Simulation summary

With HSE06@PBE, we obtain for ordered Sn$_{0.625}$Ge$_{0.375}$O (Imm2) (under biaxial strain of +2.25% in the (001) plane) a theoretical smallest valence-to-conduction band gap at the same k-point of 1.436 eV.
Calculations on NiAl (R-3m) (+1.6% uniaxial strain along [1-100]) with MACE-MPA-0 (machine-learned potential) yield a strain-induced change in total energy of 1.306 meV atom⁻¹ and a uniaxial stress (+ tensile, − compressive) of 2.122 GPa.
With SevenNet-l3i5 (machine-learned potential), we obtain for PdCo$_{3}$Si$_{4}$ (R3) a lowest optical phonon frequency at Γ (imaginary shown as negative) of 113.7 cm⁻¹.
With r²SCAN, we obtain for Mn$_{2}$LiTe$_{4}$ (Fd$\bar{3}$m) (ferromagnetic order) a density of electronic states g(E) within roughly 0.4 eV on either side of the Fermi level of 0.384 states/eV per atom and a maximum site-projected spin moment of 3.873 μB.
Calculations on VGaTe$_{4}$ (P2/m) with PBE+D3(BJ) yield a density of electronic states g(E) within roughly 0.4 eV on either side of the Fermi level of 0.585 states/eV per atom and a maximum site-projected spin moment of 1.156 μB.
With PBE+D3(BJ), we obtain for MoReS$_{2}$Se$_{2}$ (P3m1) a mass density of 7.677 g/cm^3, an average nearest-neighbor distance of 2.437 Å, a length of lattice vector a of 3.184 Å, a c-axis length of 12.42 Å and an average of the 6 shortest interatomic distances from the Re site of 2.469 Å.
Calculations on ZrK$_{4}$CO$_{6}$ (Imm2) with GGA-PBEsol yield a formation energy of -2.0 eV atom⁻¹.
With GGA-PBEsol, we obtain for low cristobalite (silicon(IV) oxide) (remark: without LO-TO splitting) a maximum zone-center phonon frequency (no LO-TO splitting) of 1184 cm⁻¹. When it is measured, the highest zone-centre phonon is 1196 cm⁻¹ (powder, infrared spectroscopy).